DFT results

crystal; space group; system; functional; result; lab value
La4FeCuCo2Ge8; Cm; -; HSE06; volume per atom 19.3 Å^3/atom; -
Pd4Ni; I4/mmm; -; PBEsol; "DOS near EF (about ±0.2 eV) 1.633 states/eV per atom; near-EF spin polarization -38.14 %; maximum local spin moment 0.876 μB"; -
C₂₂H₁₈B₂; #14; pressurized to 8 GPa; PET-OMat-S+D3(BJ) (machine-learned potential); volume per atom 7.0 Å^3/atom; C22H18B2 (P21/c) at ambient pressure: volume = 9.31 Å³/atom (108 K, diffraction)
WCu₇; #225; -; HSE12s; min. optical phonon freq. at Γ (imag. as negative) 43.01 cm-1; -